Calculated properties

monoclinic HfO2 (P21/c), Ce substituting for Hf, 1 in 8 by r2SCAN+rVV10 (remark: doubtful: it includes the strain energy of another functional's geometry) => energy of substitution 1.19 eV
GeK2MgS4(100) surface (C2, No. 5), 10.6 Å film by r2SCAN => ionisation energy 5.92 eV
Hf3Se7Te3Zr2 (P3m1, No. 156), substitutional sulfur on the selenium site (site 6 of 7), 1 in 21 by rev-vdW-DF2 => density of states within about 0.4 eV of the Fermi energy 0.219 states/eV per atom
Cr8Ru5, film with its surfaces parallel to the (10-11) planes, about 8 Å thick, with Ta for the outermost Cr by r2SCAN => density of states within about 0.2 eV of the Fermi energy 1.141 states/eV per atom
CMn2Zn (P6_3/mmc, No. 194) by optB86b-vdW => density of states within about 0.4 eV of the Fermi energy 0.704 states/eV per atom, degree of spin polarisation around EF 8.81 %, largest local spin magnetic moment μ_spin 1.959 μ_B
Hf6La7Y (Amm2, No. 38) by r2SCAN => cell volume per atom 29.7 Å³ per atom
CaO4Ti2 (Cmcm, No. 63), substitutional hafnium on the calcium site, 1 in 6 by r2SCAN => unit-cell parameter a 3.083 Å, length of lattice vector b 9.667 Å, lattice parameter c 10.02 Å, mean distance between the dopant and its 6 nearest neighbours 2.151 Å, atomic volume change ΔΩ/Ω0 -0.111 %
beta-MoB2 (R-3m), Pd substituting for Mo, 25% Pd by AM05 => density of states within about 0.4 eV of the Fermi energy 0.206 states/eV per atom
YbPb (P4/mmm) by r2SCAN (remark: doubtful) => cell volume per atom 28.3 Å³ per atom [experiment: volume = 28.72 Å³/atom (diffraction)]
CsNa2SSe3Ta (Cm, No. 8) by PBEsol => average S nearest-neighbor distance 2.260 Å, average Se nearest-neighbor distance 2.405 Å
Pt3Se4 (R-3m, No. 166), neutral platinum vacancy defect (next to 6 Se), 28-atom cell by HSE03 => density of states within about 0.4 eV of the Fermi energy 0.358 states/eV per atom
Ga2AlBAs4 (R3m), (11-20) surface, 5.8 Å film by LDA (remark: doubtful: it includes the strain energy of another functional's geometry) => E_surf 0.71 J/m2
MgZr3 (Pmmn, No. 59), neutral native magnesium interstitial, 32-atom cell by r2SCAN => density of states within about 0.4 eV of the Fermi energy 0.957 states/eV per atom
AgBSe2, nanosheet by LDA => E_vac − E_CBM 4.30 eV
AlGaN2(11-20) surface (P3m1, No. 156), 4.7 Å film by WC => E_vac − E_CBM 3.81 eV
CaYTeSe (R3m) by PET-OMAD-S (machine-learned potential) => C44 48.31 GPa, Poisson's ratio from the Hill-averaged bulk and shear moduli 0.263, polycrystalline longitudinal sound velocity 4.280 km s⁻¹, transverse sound velocity vt of the polycrystalline aggregate 2.427 km s⁻¹, ΘD (elastic) 269.9 K
CdZn3Se2Te2 (Pmm2), As substituting for Se (next to 4 Zn), 1 in 8 by LDA (remark: doubtful: it includes the strain energy of another functional's geometry) => energy of substitution 1.80 eV
SrCaAuZn (Amm2), (010) surface, 8.6 Å film by r2SCAN => average distance from each atom to its closest neighbor 2.872 Å, slab thickness d between the centres of the outermost atoms 6.678 Å, shortest interatomic distance 2.601 Å
Sc5SnTe5(100) surface (C2/m, No. 12), 12.2 Å film by vdW-DF-C09 => theoretical Eg 0.00 eV
AgAlCu2(001) surface (Pmmn, No. 59), 14.0 Å film by PBEsol => E_surf 1.20 J/m2
Y3SnC (Pm-3m), In substituting for Sn, 1 in 8 by PBEsol => density of states within about 0.4 eV of the Fermi energy 0.406 states/eV per atom
BiNiO4(110) surface (I4_1md, No. 109), 4.7 Å film by HSE06 => largest local spin magnetic moment μ_spin 0.946 μ_B
MgSSe2Zn2(11-20) surface (P3m1, No. 156), 4.0 Å film by HSE06 => average distance from each atom to its closest neighbor 2.356 Å, slab thickness d between the centres of the outermost atoms 2.682 Å, shortest interatomic distance 2.283 Å
Co4Pt (I4/m, No. 87) by MEAM (force field) => incompressibility 204 GPa